Computed values

GGA-PBEsol predicts that ZrIr7 (space group Fm-3m) (-1% uniaxial strain along [110]) has an atomic volume of 14.5 Å3/atom.
HSE predicts that YSc2GaN4 (space group P1, triclinic) (Cm ordering, 54% unlike pairs) has an atomic volume of 11.8 Å3/atom.
WC gives CrAlF6 (space group R-3, rhombohedral) an atomic volume of 11.5 Å3/atom.
PET-OMat-S (machine-learned potential) predicts that RhAu8 (space group I4/mmm, tetragonal) has an atomic volume of 17.5 Å3/atom.
r²SCAN gives Na2SiSe3 (space group Cmc21, orthorhombic) ((001) biaxial strain, ε = +0.5%) an atomic volume of 27.9 Å3/atom.
LDA predicts that cubic CaSiO3 perovskite has an atomic volume of 8.8 Å3/atom. In the lab, CaSiO3 (P-1) shows a volume of 13.26 Å³/atom (diffraction).
r²SCAN gives ScGeNO2 (space group Imma) an atomic volume of 10.1 Å3/atom.
r²SCAN gives BaCo2Ge (space group P63/mmc, hexagonal) an atomic volume of 21.7 Å3/atom.
GFN1-xTB (tight binding) gives TiO2 (space group P63/mmc) (at 2 GPa) an atomic volume of 20.6 Å3/atom. Experimentally, TiO2 (P42/mnm) at ambient pressure has a volume of 10.41 Å³/atom (diffraction).
PET-OMat-S (machine-learned potential) gives CsNa2P (space group Fm-3m, cubic) an atomic volume of 28.0 Å3/atom.
HSE gives ZnBiAsO5 (space group P-1, triclinic) an atomic volume of 13.6 Å3/atom.
GGA-PBEsol predicts that Pt2NiSn (space group P4/mmm, tetragonal) has an atomic volume of 15.0 Å3/atom.
MACE-MPA-0 (machine-learned potential) gives Cu5Cd2Al (space group I4/mmm) an atomic volume of 14.3 Å3/atom.
LDA predicts that Ca2MnCl6 (space group R-3, rhombohedral) has an atomic volume of 23.6 Å3/atom.
GGA-PBEsol predicts that LaAlSiO (space group P63mc) (at 2.5 GPa) has an atomic volume of 18.8 Å3/atom.
PET-OMat-S (machine-learned potential) gives CaHF (space group P-43m, cubic) an atomic volume of 13.8 Å3/atom.